Simulation summary

| compound | symmetry | system | method | remark | result | experimental value |
|---|---|---|---|---|---|---|
| BaLuCuS2Te | Cmcm | - | PET-MAD-S 1.6+D3(BJ) (machine-learned potential) | - | E_form -1.79 eV atom⁻¹ | - |
| Cd2OSe | P4/nmm, tetragonal | - | BEEF-vdW | - | average DOS within approximately ±0.2 eV of the Fermi level 0.233 states/eV per atom | - |
| Mn4CuGaC2 | P-6m2, hexagonal | - | BEEF-vdW | - | magnetization M 1.10 μB/atom | - |
| Fe14CoNi | I4/mmm, tetragonal | - | MACE-MPA-0 (machine-learned potential) | - | E_form 0.01 eV atom⁻¹ | - |
| V4N | Pm-3m | - | r²SCAN+rVV10 | - | E_form -0.56 eV atom⁻¹ | - |
| Ag3Cd2SbO6 | C2/m, monoclinic | - | PBEsol | - | modulus of rigidity (Hill average) 26.24 GPa; VRH Young's modulus 72.89 GPa; ν (Hill average) 0.389; longitudinal wave velocity of the polycrystalline aggregate 4.500 km/s; aggregate shear-wave velocity VS 1.918 km/s; Debye temperature from elastic wave velocities 262.5 K | - |
| CSe2 | P42/mnm, tetragonal | - | HSE06+D3 | - | calculated Eg^dir 3.281 eV | - |
| Sc2IrZn | Fm-3m | - | WC | - | average DOS within approximately ±0.2 eV of the Fermi level 0.546 states/eV per atom; mean Fermi velocity ⟨vF⟩ 5.240 10⁵ m/s | - |
| Co2PtNiSi4 | Amm2, orthorhombic | - | WC | - | average DOS within approximately ±0.2 eV of the Fermi level 0.434 states/eV per atom; spin polarization around the Fermi energy -29.94 %; largest single-site spin moment (m_max) 0.258 Bohr magnetons | - |
| C5H5BrClN | Pca21, orthorhombic | at 1 GPa | r²SCAN+D3(BJ) | - | average electron effective mass 2.91 m_e | - |
| Li14Mn2O9 | P-3, trigonal | +1% biaxial strain in the (0001) plane | r2SCAN | - | largest single-site spin moment (m_max) 3.983 Bohr magnetons; total energy per atom referenced to zero strain 0.845 meV per atom; direction-averaged in-plane stress σip (positive for tension) 1.438 GPa | - |
| La2Fe2O3S2 | I4/mmm, tetragonal | spins ferromagnetic | HSE06 | - | largest single-site spin moment (m_max) 3.567 Bohr magnetons | La2Fe2O3S2 (anti-Sr2MnO2Mn2Sb2 type, tetragonal, I4/mmm): ordered moment 3.3 μB (for Fe, 1.8 K, neutron powder diffraction) |
| Na2BaSrB2O6 | Cm, monoclinic | +2% biaxial strain in the (100) plane, other dimensions held | PBEsol | - | average electron effective mass 0.50 m_e | - |
| CaFeAuSi2 | I-4m2, tetragonal | - | r2SCAN | not the ground state | calculated band gap Eg 0.00 eV | - |
| Sb2Te2Se | Immm, orthorhombic | - | PBEsol+D3(BJ) | - | E_form -0.09 eV atom⁻¹ | - |
| Rh2CoPb | I4/mmm, tetragonal | - | PBEsol | - | magnetization M 0.55 μB/atom | - |
| NiCu6 | C2/m | - | MACE-MPA-0 (machine-learned potential) | - | E_form 0.00 eV atom⁻¹ | - |
| Nb3Co4Ge4 | Immm, orthorhombic | - | PBEsol | - | lowest optical phonon frequency at Γ (imaginary shown as negative) 73.21 cm^-1 | - |
| ZrNb2WC4 | R3m, rhombohedral | - | PBEsol | - | lowest optical phonon frequency at Γ (imaginary shown as negative) 87.38 cm^-1 | - |
| Hf2Co6B | Fm-3m, cubic | - | PBEsol | - | average DOS within approximately ±0.2 eV of the Fermi level 0.810 states/eV per atom; spin polarization around the Fermi energy 3.02 %; modulus of rigidity (Hill average) 103.2 GPa; VRH Young's modulus 267.6 GPa; elastic tensor component C11 337.3 GPa; elastic tensor component C12 160.2 GPa | - |
| Cs2TcF6 | P-3m1, trigonal | +2.25% shear strain between [1-100] and [0001] | MACE-MPA-0 (machine-learned potential) | - | total energy per atom referenced to zero strain 0.200 meV per atom; shear stress 0.139 GPa | - |
| Sc4AuHgC2 | P-6m2, hexagonal | - | PBEsol | - | average DOS within approximately ±0.2 eV of the Fermi level 0.751 states/eV per atom | - |
| K2UO4 | Cmmm, orthorhombic | - | PBEsol | doubtful | average electron effective mass 7.39 m_e | - |
| ZrTi3N4 | Cmmm, orthorhombic | - | PBEsol | - | unit-cell parameter a 6.087 Å; b 8.600 Å; cell parameter along the c axis 3.048 Å; mass per unit volume 6.054 g cm⁻³; nearest-neighbor distance averaged over all atoms 2.125 Å | - |